Calculated properties

BaAuTeF (space group No. 129) by DFT-r2SCAN → theoretical band gap 0.9 eV
Co15Al4 (space group P4/mmm) by WC (remark: doubtful: it includes the strain energy of another functional's geometry) → ΔHf 0.0 eV/atom
AuInAsCl (space group No. 31) by PBE+D3(BJ) → cell volume per atom 23 Å^3/atom
ordered Hf0.5Zr0.5S2 (space group No. 10), (100) plane strained biaxially by -1% by PBE+D3(BJ) → wavenumber of the lowest-lying optical phonon at the Brillouin zone centre (negative if imaginary) 65.49 1/cm
Pt5Ga3 (space group No. 65) by PET-MAD-S 1.6 (machine-learned potential) → cell volume per atom 15 Å^3/atom; vs observed: volume 14.74 Å³/atom (diffraction)
LiMgAs (space group F-43m) by DFT-PBE → wavenumber of the lowest-lying optical phonon at the Brillouin zone centre (negative if imaginary) 240.1 1/cm, ⟨ε∞⟩ 7.935, polarization-averaged long-wavelength refractive index 2.817, extraordinary minus ordinary refractive index 0.000
ordered Sc0.5In0.5N (space group No. 166) by DFT (LDA) → wavenumber of the lowest-lying optical phonon at the Brillouin zone centre (negative if imaginary) 137.5 1/cm, ⟨ε∞⟩ 8.954
WMoO6 (space group P4/mmm) by DFT-PBE (remark: doubtful) → N(E) within ~0.2 eV of EF 0.086 states/eV per atom
HfTi2VO8 (space group P-4m2) by DFT-PBEsol → theoretical band gap 0.0 eV
Ca3VCAs2 (space group No. 187) by DFT-PBE → cell volume per atom 23 Å^3/atom
AlCu (space group P4/mmm), -1.5% uniaxial strain along [110] by DFT-PBEsol → wavenumber of the lowest-lying optical phonon at the Brillouin zone centre (negative if imaginary) 220.1 1/cm
CoNiF4 (space group I4/mcm) by PBE+U → a 5.077 angstrom, c-axis lattice parameter 10.08 angstrom